First-principles data

compound  symmetry  case  theory  remark  result  experiment
(100) tetragonal FrLiMgTe2 surface  I-4m2, no. 119  thickness t = 11.5 Å  BEEF-vdW  doubtful: the cells may differ in a second way, such as a distortion that only some of them made, so their differences needn't come from the stated change  conduction band minimum below the vacuum level 3.29 eV  -
(001) orthorhombic HfZrCu3 surface  Cmcm, no. 63  thickness t = 8.4 Å  r²SCAN+SOC  -  specific surface energy 1.99 J m⁻²  -
(11-20) rhombohedral Sc4Pt3Ga surface  R-3m, no. 166  thickness t = 11.6 Å  TASK  -  electronic density of states near the Fermi level (within about 0.2 eV) 0.495 states/eV per atom  -
(101) tetragonal VNi surface  P4/nmm, no. 129  thickness t = 10.3 Å  r²SCAN+rVV10  -  specific surface energy 3.50 J m⁻²  -
orthorhombic HfZr2N  Cmc21, no. 36  -  DFT (r2SCAN)  -  ΔEf -1.04 eV per atom  -
monoclinic MnCo2Se6  C2/m, no. 12  isolated sheet, number of layers: 2  hybrid DFT (HSE06)  -  net magnetic moment μ 0.28 μ_B/atom  -
triclinic RbICl  P-1, no. 2  Ca on the Rb site (Ca_Rb), 1 in every 10 substituted  DFT-PBEsol  -  a-axis lattice constant 4.540 angstrom; b-axis length 4.530 angstrom; c 11.32 angstrom; average nearest-neighbor distance at the 5-coordinate dopant site 2.723 angstrom; volumetric strain based on volume per atom -2.836 %  -
orthorhombic zinc metasilicate  Pnma, no. 62  -  hybrid DFT (HSE06)  -  average volume per atom 8.2 Å³ per atom  ZnSiO3 (C2/c): volume = 11.05 Å³/atom (diffraction)
(100) orthorhombic CrRh surface  Cmmm, no. 65  thickness t = 11.4 Å  vdW-DF-C09  doubtful: it includes the strain energy of another functional's geometry  specific surface energy 3.47 J m⁻²  -
(11-20) WC-type hafnium monosulfide surface  -  thickness t = 8.4 Å  DFT (LDA)  -  electronic density of states near the Fermi level (within about 0.2 eV) 0.685 states/eV per atom  -
ScZr5Ru4  P4/mmm  (101) surface, 12.7 Å film  r²SCAN+rVV10  -  E_vac − EF 3.89 eV  -
hexagonal Fe5Ge3  P63/mcm, no. 193  Ni on the Fe site (Ni_Fe) (8-fold site), 1 in every 20 substituted  hybrid DFT (HSE06)  -  substitution energy -0.53 eV  -
orthorhombic indium vanadate  -  Pd on the vanadium site (Pd_V), 1 in every 6 substituted  DFT-PBEsol  -  computed energy gap between occupied and unoccupied states 0.452 eV  -
PdSnS  Pca21  -  DFT (r2SCAN)  -  average volume per atom 19.6 Å³ per atom  -
(10-10) rhombohedral La4AsTe3 surface  R-3m, no. 166  thickness t = 5.1 Å  SG4  -  computed VBM–CBM gap 0.00 eV  -
tetragonal ZrCuGe  I4/mmm, no. 139  -  DFT-PBEsol  -  incompressibility 146 GPa  -
Fe2Rh3Cu  P-3m1  (10-10) surface, 7.2 Å film  DFT-PBEsol  doubtful: the cells may differ in a second way, such as a distortion that only some of them made, so their differences needn't come from the stated change  electronic density of states near the Fermi level (within about 0.2 eV) 1.226 states/eV per atom; spin polarization ratio near the Fermi energy -4.18 %; maximum site-projected spin moment 2.927 μB  -
Co5NiGa6  Cmmm  -  HISS  -  electronic density of states near the Fermi level (within about 0.4 eV) 0.218 states/eV per atom; spin polarization ratio near the Fermi energy -12.51 %; maximum site-projected spin moment 1.576 μB  -
monoclinic ordered Hf0.5Ti0.5S2  C2/m, no. 12  isolated sheet, number of layers: 3  r²SCAN+D3(BJ)  -  valence band maximum below the vacuum level 6.39 eV  -
monoclinic V4Mo5  C2/m, no. 12  neutral Mo vacancy (Vac_Mo) (site 2 of 3), V-rich case, periodic cell with 36 atoms  GAM  doubtful: it includes the strain energy of another functional's geometry  formation energy E_f 5.04 eV  -
(111) cubic Pd2Ni6N surface  Fm-3m, no. 225  thickness t = 16.9 Å  DFT (LDA)  -  electronic density of states near the Fermi level (within about 0.2 eV) 1.362 states/eV per atom  -
TaSi2C3  Cmc21  (010) surface, 8.5 Å film  DFT (r2SCAN)  -  computed VBM–CBM gap 0.00 eV  -
(111) cubic MoZn3 surface  Pm-3m, no. 221  thickness t = 4.4 Å  DFT (r2SCAN)  -  E_vac − EF 4.39 eV  -
hexagonal Ba3In5  P63/mmc, no. 194  Ga on the In site (Ga_In) (3-fold site), 1 in every 20 substituted  MACE-MPA-0 (machine-learned potential)  -  substitution energy 0.10 eV  -